Calculated properties

With DFT-HSE06, we obtain for HfSnSe4 (P-3m1) a calculated widest DOS gap near the Fermi level EF of 1.137 eV and a calculated ε(lowest unoccupied) − ε(highest occupied) of 1.137 eV.
With PBEsol0, we obtain for an indium atom occupying a zinc lattice site (In_Zn) in rhombohedral Al₂Zn₃Se₆ (#146) (with 16.7% indium) (remark: doubtful: the moment doesn't fit the electron count, so bands are partly filled on this k-mesh) a calculated widest DOS gap near the Fermi level EF of 1.661 eV, a calculated ε(lowest unoccupied) − ε(highest occupied) of 0.000 eV, a total magnetic moment per cell of 0.750 μB and a maximum spin magnetic moment on a single atom of 0.218 μB.
With DFT-HSE06, we obtain for a neutral germanium-site vacancy (V_Ge) in monoclinic MgGeP₂O₈ (#12) (48 atoms per supercell) a calculated widest DOS gap near the Fermi level EF of 3.279 eV, a calculated ε(lowest unoccupied) − ε(highest occupied) of 0.333 eV, a total magnetic moment per cell of 4 μB and a maximum spin magnetic moment on a single atom of 0.678 μB.
With DFT-HSE06, we obtain for trigonal SnSb₄Se₇ (#164) a calculated widest DOS gap near the Fermi level EF of 0.303 eV and a calculated ε(lowest unoccupied) − ε(highest occupied) of 0.303 eV.
Calculations on an isolated sheet of In₂Bi₂Sb₂Te₉ with vdW-DF-cx yield a calculated widest DOS gap near the Fermi level EF of 0.415 eV and a calculated ε(lowest unoccupied) − ε(highest occupied) of 0.415 eV.
With DFT-HSE06, we obtain for a selenium atom occupying an oxygen lattice site (Se_O) in magnesium aluminum oxide spinel (site fraction 1/32) a calculated widest DOS gap near the Fermi level EF of 5.312 eV and a calculated ε(lowest unoccupied) − ε(highest occupied) of 5.312 eV.
With DFT-HSE06, we obtain for a phosphorus atom occupying a sulfur lattice site (P_S) (site 2 of 2) in triclinic In₂ZnS₂Se₂ (#1) (site fraction 1/10) a calculated widest DOS gap near the Fermi level EF of 1.439 eV, a calculated ε(lowest unoccupied) − ε(highest occupied) of 1.439 eV, a total magnetic moment per cell of 1 μB and a maximum spin magnetic moment on a single atom of 0.475 μB.
Calculations on a lead atom occupying a sodium lattice site (Pb_Na) in tetragonal NaBGeO₄ (#82) (site fraction 1/8) with DFT-HSE06 yield a calculated widest DOS gap near the Fermi level EF of 5.253 eV and a calculated ε(lowest unoccupied) − ε(highest occupied) of 0.000 eV.
Calculations on Ag substituting for Zn in Zn2WO4 (C2/c) (1 in 8) with DFT-HSE06 yield a calculated widest DOS gap near the Fermi level EF of 0.835 eV and a calculated ε(lowest unoccupied) − ε(highest occupied) of 0.000 eV.
Calculations on a neutral germanium-site vacancy (V_Ge) in tetragonal InAgGeO₄ (#82) (28 atoms per supercell) with DFT-HSE06 (remark: doubtful: a hybrid seldom loses a moment, so this one has probably kept a false state from its start) yield a calculated widest DOS gap near the Fermi level EF of 0.833 eV, a calculated ε(lowest unoccupied) − ε(highest occupied) of 0.000 eV, a total magnetic moment per cell of 0.000 μB and a maximum spin magnetic moment on a single atom of 0.000 μB.
Calculations on Zn5SSe2Te2 (Cm) with r2SCAN0 yield a calculated widest DOS gap near the Fermi level EF of 2.945 eV and a calculated ε(lowest unoccupied) − ε(highest occupied) of 2.945 eV.
Calculations on Ca2CrPO7 (Cm) with HISS (remark: doubtful) yield a calculated widest DOS gap near the Fermi level EF of 3.358 eV.
With DFT-PBEsol, we obtain for an arsenic atom occupying a selenium lattice site (As_Se) (3-fold site) in γ-Sr₂GeSe₄ (site fraction 1/16) (remark: doubtful) a calculated widest DOS gap near the Fermi level EF of 0.752 eV. In experiments on undoped Sr2GeSe4 (Ama2), the band gap is 2.0 eV (optical).
With HISS, we obtain for a scandium atom occupying a strontium lattice site (Sc_Sr) in orthorhombic SrBa₂Cl₆ (#71) (site fraction 1/4) a calculated widest DOS gap near the Fermi level EF of 3.806 eV, a calculated ε(lowest unoccupied) − ε(highest occupied) of 3.303 eV, a total magnetic moment per cell of 1 μB and a maximum spin magnetic moment on a single atom of 0.842 μB.
Calculations on a neutral Se interstitial in Ga6Se5S (P3m1) (36-atom cell) with HSE06+D3(BJ) yield a calculated widest DOS gap near the Fermi level EF of 1.923 eV and a calculated ε(lowest unoccupied) − ε(highest occupied) of 1.923 eV.
Calculations on a germanium atom occupying a nitrogen lattice site (Ge_N) in monoclinic Sc₄N₂Se₃ (#12) (site fraction 1/6) with DFT-HSE06 (remark: doubtful) yield a calculated widest DOS gap near the Fermi level EF of 0.665 eV.
Calculations on Sc5CuS8 (F-43m) with DFT-HSE06 yield a calculated widest DOS gap near the Fermi level EF of 2.095 eV and a calculated ε(lowest unoccupied) − ε(highest occupied) of 2.095 eV.
Calculations on monoclinic Cs₄HCl₂Br (#10) with DFT-HSE06 yield a calculated widest DOS gap near the Fermi level EF of 4.227 eV and a calculated ε(lowest unoccupied) − ε(highest occupied) of 4.227 eV.
With revTPSS, we obtain for a niobium atom occupying a tin lattice site (Nb_Sn) in ordered chalcopyrite zinc tin phosphide (site fraction 1/8) a calculated widest DOS gap near the Fermi level EF of 0.417 eV and a calculated ε(lowest unoccupied) − ε(highest occupied) of 0.000 eV. Experimentally, undoped ZnSnP2 (I-42d) has a band gap of 1.45 eV (298 K).
With HSE06+SOC, we obtain for a cadmium atom occupying a lithium lattice site (Cd_Li) (11-fold site) in rhombohedral CaLi₄Sb₂ (#166) (site fraction 1/28) (remark: doubtful: the cells may be in different spin or electronic states, so their differences needn't come from the stated change) a calculated widest DOS gap near the Fermi level EF of 0.689 eV.
With DFT-HSE06, we obtain for a nitrogen atom occupying an oxygen lattice site (N_O) (site 1 of 2) in tetragonal WNaKO₂F₄ (#129) (with 25% nitrogen) a calculated widest DOS gap near the Fermi level EF of 2.390 eV, a calculated ε(lowest unoccupied) − ε(highest occupied) of 2.390 eV, a total magnetic moment per cell of 1 μB and a maximum spin magnetic moment on a single atom of 0.542 μB.
Calculations on a sulfur atom occupying a selenium lattice site (S_Se) (site 1 of 3) in wurtzite-stannite Cu₂MgSiSe₄ (site fraction 1/16) with B3LYP yield a calculated widest DOS gap near the Fermi level EF of 2.282 eV and a calculated ε(lowest unoccupied) − ε(highest occupied) of 2.282 eV.
Calculations on Ge substituting for As (site 1 of 4) in CdAl4As4Se (R3m) (1 in 16) with r2SCAN+D3(BJ)-ATM (remark: doubtful: the moment doesn't fit the electron count, so bands are partly filled on this k-mesh) yield a calculated widest DOS gap near the Fermi level EF of 1.218 eV and a calculated ε(lowest unoccupied) − ε(highest occupied) of 0.000 eV.
With MGGAC, we obtain for monoclinic PtTiS₂Se₂ (#6) a calculated widest DOS gap near the Fermi level EF of 0.953 eV and a calculated ε(lowest unoccupied) − ε(highest occupied) of 0.953 eV.
With DFT-r2SCAN, we obtain for Lu substituting for Sc (site 1 of 2) in YSc4In2N7 (C2/m) (8.33% Lu) a calculated widest DOS gap near the Fermi level EF of 1.268 eV and a calculated ε(lowest unoccupied) − ε(highest occupied) of 1.268 eV.
Calculations on tetragonal Na₂RbCsS₂ (#99) with DD-r2SCANH yield a calculated widest DOS gap near the Fermi level EF of 4.626 eV and a calculated ε(lowest unoccupied) − ε(highest occupied) of 4.626 eV.
With DFT-r2SCAN, we obtain for CsH2AsO4 (Fdd2) a calculated widest DOS gap near the Fermi level EF of 4.873 eV and a calculated ε(lowest unoccupied) − ε(highest occupied) of 4.873 eV.
With revTPSS, we obtain for tetragonal niobium oxide phosphate (#129) a calculated widest DOS gap near the Fermi level EF of 3.385 eV and a calculated ε(lowest unoccupied) − ε(highest occupied) of 3.385 eV.
Calculations on a lithium atom occupying a mercury lattice site (Li_Hg) (site 1 of 2) in monoclinic ordered Hg₀.₄Zn₀.₆Te (#8) (site fraction 1/6) with DFT-HSE06 yield a calculated widest DOS gap near the Fermi level EF of 1.203 eV and a calculated ε(lowest unoccupied) − ε(highest occupied) of 0.000 eV.
Calculations on a neutral Se vacancy (next to 3 Ca, 1 Mn and 2 Sn) in Ca2MnSnSe4 (P2/m) (32-atom cell) with DFT-HSE06 yield a calculated widest DOS gap near the Fermi level EF of 1.051 eV, a calculated ε(lowest unoccupied) − ε(highest occupied) of 1.051 eV, a total magnetic moment per cell of 20 μB and a maximum spin magnetic moment on a single atom of 4.696 μB.
Calculations on a neutral Al vacancy (next to 3 As and 1 Sb) in Al6As5Sb (C222) (24-atom cell) with DFT-HSE06 yield a calculated widest DOS gap near the Fermi level EF of 1.050 eV and a calculated ε(lowest unoccupied) − ε(highest occupied) of 0.000 eV.
Calculations on Ga substituting for In in CuAu-ordered CuInS2 (P-4m2) (1 in 8) with PBE0 yield a calculated widest DOS gap near the Fermi level EF of 1.943 eV and a calculated ε(lowest unoccupied) − ε(highest occupied) of 1.943 eV. Measurements on undoped CuInS2 (chalcopyrite, I-42d) find a band gap of 1.53 eV (300 K).